crystal  symmetry  system  theory  remark  result  experimental value
rock-salt LiBr  -  -  vdW-DF3-opt2  -  TO(Γ) frequency 175 1/cm  zone-centre TO phonon = 170.9 cm⁻¹ (300 K)
Tl₃PS₄  Pnma  -  LAK  -  a-axis length 9.052 angstrom; cell parameter along the b axis 11.290 angstrom; c-axis lattice parameter 9.294 angstrom  a = 8.733, b = 10.849, c = 8.959 Å (diffraction, on the paper's own axes)
Fe₂MnGa  Fm3̄m  at the r²SCAN equilibrium geometry  RPA  from α-Mn  formation energy per atom -0.10 eV/atom  -
BiTeCl  P6₃mc  -  r²SCAN0  -  calculated E_gap 2.70 eV  band gap = 0.77 eV (an absorption edge that doping may raise slightly, at 5 K, by infrared transmission, on thin flakes)
Dy₂O₃  Ia3̄  -  r²SCAN+rVV10  -  atomic volume 14.8 Å3/atom  volume = 15.01 Å³/atom (diffraction)
rock-salt TmTe  Fm3̄m  4f electrons treated as valence  HSEsol  -  Tm spin moment 1.02 Bohr magnetons  -
GdMnO₃  Pnma  -  vdW-DF3-opt2  -  atomic volume 11.4 Å3/atom  volume = 11.59 Å³/atom (diffraction)
K₂Ca(CO₃)₂  R3̄m  -  AM05  -  a-axis length 5.394 angstrom; c-axis lattice parameter 18.343 angstrom  a = 5.38, c = 18.12 Å (X-ray diffraction)
rutile SnO2  P42/mnm  -  PBE+D3  -  a-axis length 4.794 angstrom; c-axis lattice parameter 3.230 angstrom  a = 4.72, c = 3.16 Å (rutile type)
Ca3Cr2Si3O12  Ia-3d  -  vdW-DF2  -  Cr spin moment 2.43 Bohr magnetons  -
fcc Ir  Fm-3m  -  rev-vdW-DF2  -  a-axis length 3.855 angstrom  a = 3.83 Å (fcc, 298 K)
Cs₂Ba₃(P₂O₇)₂  P2₁2₁2₁  -  revPBE+D3  -  a-axis length 9.037 angstrom; cell parameter along the b axis 9.748 angstrom; c-axis lattice parameter 18.914 angstrom  a = 9.017, b = 9.606, c = 18.689 Å (296 K, diffraction, on the paper's own axes)
diamond cubic Si  Fd-3m  -  PET-OMat, Reuss's bound at 300 K, on a structure that the potential relaxed and DFT didn't  -  B_0 85 GPa  bulk modulus = 98 GPa (diamond)
ZrSeS  P3m1  -  MS2  -  atomic volume 25.6 Å3/atom  -
Pb₇O₄(BO₃)Br₃  C2/c  -  r²SCANh  -  atomic volume 21.7 Å3/atom  volume = 21.17 Å³/atom (293 K, diffraction)
AlB2-type YB₂  -  -  r²SCAN+rVV10  -  cohesive energy per atom 6.30 eV/atom  -
Sr2CuO2Cl2  I4/mmm  on the r2SCAN structure  DFT-HSE06  on the structure from r²SCAN  high-frequency dielectric constant 3.74  electronic permittivity = 3.8 (quoted experimental value)
zircon-type NdVO₄  -  -  BLYP  -  formation energy per atom -3.17 eV/atom  -
K₃Cu₃Th₂S₇  Cmcm  at the r²SCAN equilibrium geometry  CAM-B3LYP  -  calculated E_gap 5.15 eV  optical gap = 2.49 eV (at an unstated temperature, by optical spectroscopy)
Ag7PbP3S12  P21/c  -  DFT-HSE06  it relaxed far from the starting structure  atomic volume 22.8 Å3/atom  volume = 21.37 Å³/atom (293 K, diffraction)
weissbergite (TlSbS2)  P-1  -  r²SCANh  -  static ε_r 69.9  static permittivity = 11.891 (300 K)
Ca₁₂Al₁₄O₃₃  I4̄  -  r²SCANh  -  calculated min. direct gap 2.98 eV  Ca12Al14O33 (C12A7 cage structure, I-43d): optical gap = 5.0 eV (approximate value)
CsYCdSe₃  Cmcm  after r2SCAN+rVV10 structural relaxation  DD-r²SCANH with spin-orbit coupling  -  calculated E_gap 3.69 eV  optical gap = 2.54 eV (for light along the 11.1 Å axis, at an unstated temperature, by optical absorption, on a single crystal)
Ba₄Ru₃O₁₀  Cmce  -  RPBE  in its own antiferromagnetic order  net magnetization 0.00 Bohr magnetons per atom  -
rutile ZnF₂  -  -  vdW-DF2  -  atomic volume 12.6 Å3/atom  volume = 11.55 Å³/atom (diffraction)
K₂PdSe₁₀  Pbam  after r2SCAN+rVV10 structural relaxation  G0W0@r²SCAN, plus r²SCAN's shift by spin-orbit coupling  -  calculated min. direct gap 1.77 eV  -
rock-salt RbF  Fm3̄m  -  r²SCAN+rVV10  -  aggregate shear modulus 14.5 GPa; E (polycrystalline average) 38.0 GPa; effective isotropic Poisson ratio 0.308; C11 73.2 GPa; C12 12.9 GPa; C13 12.9 GPa  shear modulus = 12.7 GPa, Young's modulus = 33.35 GPa (NaCl structure, polycrystal, 298 K, Voigt-Reuss-Hill average of single-crystal constants, from single-crystal elastic constants), Poisson's ratio = 0.299 (NaCl structure, polycrystal, 298 K, Voigt-Reuss-Hill average of single-crystal constants, from single-crystal elastic constants), C11 = 57 GPa (rock salt, single crystal), C12 = 14.49 GPa (NaCl type, single crystal, 300 K)
tetragonal zircon BiVO4  I41/amd  -  DFT (LDA)  -  C33 304 GPa; C44 36.2 GPa; C66 8.7 GPa  -
bismuthinite (Bi2S3)  Pnma  -  DFT-HSE06  -  formation energy per atom -0.36 eV/atom  formation enthalpy = -34.2 kcal/mol (bismuthinite)
chalcopyrite ZnGeP2  I-42d  -  optB88-vdW  -  calculated min. direct gap 1.09 eV  smallest direct gap = 2.34 eV (chalcopyrite, 298 K, at Gamma)
orthorhombic SrPbO₃  -  at the r²SCAN equilibrium geometry  G0W0@r²SCAN, plus r²SCAN's shift by spin-orbit coupling  -  calculated E_gap 1.56 eV  band gap = 1.76 eV (optical)
rock-salt BaS  Fm-3m  -  DFT-PBEsol  -  high-frequency dielectric constant 4.99  electronic permittivity = 4.64 (rock-salt)